First-principles data

With PBE+U, we obtain for Sc2BiFeO6 in Cm a largest spin moment on one atom of 3.753 μB.
Calculations on CoSnS3 in R3c (spins ferromagnetic) with DFT (PBE) yield a largest spin moment on one atom of 0.906 μB.
Calculations on BaNi2As2O8 in R-3 with PBE+U yield a largest spin moment on one atom of 1.790 μB. Measurements on it find an ordered moment of 2 μB (for Ni, 4.2 K, neutron diffraction).
Calculations on MnTi2P2O10 in Fdd2 with DFT (r2SCAN) yield a largest spin moment on one atom of 4.640 μB.
Calculations on ZnCo2Mn2O8 in C2 with DFT (r2SCAN) yield a largest spin moment on one atom of 3.580 μB.
With vdW-DF-cx, we obtain for SrFe2P4O14 in P-1 (+1.5% biaxial strain in the (001) plane) (remark: not the ground state) a largest spin moment on one atom of 4.090 μB.
Calculations on NaCr2NbO6 in R3 with PBE+U yield a largest spin moment on one atom of 2.960 μB.
With DFT (PBEsol), we obtain for Ru2FePb in Fm-3m a largest spin moment on one atom of 3.138 μB, a Poisson's ratio (Hill average) of 0.339, a longitudinal speed of sound in a polycrystal of 4.929 km/s, a transverse speed of sound in a polycrystal of 2.432 km/s and an elastic Debye temperature of 328.1 K.
Calculations on iron palladium in Pm-3m with DFT (PBEsol) (remark: not the ground state) yield a largest spin moment on one atom of 3.039 μB. Measurements on FePd (CuAuI type, P4/mmm) find an ordered moment of 2.85 μB (for Fe).
Calculations on Pt2FeVO6 in C2/c with DFT (r2SCAN) yield a largest spin moment on one atom of 3.950 μB.
With DFT (PBE), we obtain for V3InO6 in R3 (spins alternating (10-10) planes) (remark: doubtful: the run may have ended in a false, metastable or unconverged electronic or spin state) a largest spin moment on one atom of 0.877 μB and an energy relative to the ferromagnetic start of 9.59 meV per V atom.
Calculations on a 2D sheet of CdMnCl4 with PW91 yield a largest spin moment on one atom of 4.656 μB.
With hybrid DFT (HSE06), we obtain for MnVO3 in R3c a largest spin moment on one atom of 1.698 μB.
Calculations on manganese chromite in I4_1md (+3% biaxial strain in the (100) plane) with WC yield a largest spin moment on one atom of 4.309 μB.
Calculations on TiRuFe2O6 in R3 with MS2 yield a largest spin moment on one atom of 2.214 μB.
With PBE+U, we obtain for perovskite rubidium manganese fluoride (on the lattice of KMnF3) a largest spin moment on one atom of 4.684 μB.
Calculations on FeIr in R-3m (+3% biaxial strain in the (0001) plane) with DFT (PBEsol) yield a largest spin moment on one atom of 2.692 μB, an energy relative to the unstrained cell of 39.26 meV/atom and a mean in-plane stress, positive in tension of 15.16 GPa.
Calculations on K2MnFeF8 in P21/c with PBE+U yield a largest spin moment on one atom of 4.410 μB.
With revPBE, we obtain for CoCuRh4O8 in F-43m a largest spin moment on one atom of 2.471 μB.
Calculations on Cs2RbCrF6 in Fm-3m with PBE+U yield a largest spin moment on one atom of 2.910 μB.
Calculations on LuHfCr7 in R-3m with DFT (PBE) yield a largest spin moment on one atom of 0.000 μB.
With DFT (PBEsol), we obtain for Bi2AlFeO6 in R3 (-3% uniaxial strain along [0001]) (remark: not the ground state) a largest spin moment on one atom of 3.947 μB, an energy relative to the unstrained cell of 5.582 meV/atom and a uniaxial stress, positive in tension of -4.871 GPa.
With DFT (PBE), we obtain for Fe2H3P3O9 in P6_3/m (remark: not the ground state) a largest spin moment on one atom of 3.796 μB.
Calculations on MoPdSi in F-43m with DFT (PBE) yield a largest spin moment on one atom of 1.517 μB.
Calculations on KNaMnF4 in P4/mmm with DFT (r2SCAN) yield a largest spin moment on one atom of 4.590 μB.
With PBE+U, we obtain for Pb2CoVO6 in C2/m a largest spin moment on one atom of 3.000 μB.
With LDA (VWN), we obtain for a sheet of CrOCl a largest spin moment on one atom of 2.598 μB.
Calculations on Rb3VSi2O7 in Cmcm with DFT (r2SCAN) yield a largest spin moment on one atom of 1.920 μB.
With DFT (PBEsol), we obtain for NiWO4 in P2/c (+1.5% uniaxial strain along [001], other dimensions held) a largest spin moment on one atom of 1.547 μB, an energy relative to the unstrained cell of 2.100 meV/atom and a uniaxial stress, positive in tension of 4.861 GPa. Measurements on NiWO4 (P2/c) find an ordered moment of 2.25 μB (for Ni, by neutron diffraction, on a single crystal).
With revTPSS, we obtain for VSnO4 in Cmmm a largest spin moment on one atom of 0.987 μB.
With DFT (PBE), we obtain for Sr3Ni2Au6Sn3 in C2/m a largest spin moment on one atom of 0.000 μB.
Calculations on LiCoAlF6 in P-31c with DFT (r2SCAN) yield a largest spin moment on one atom of 2.790 μB.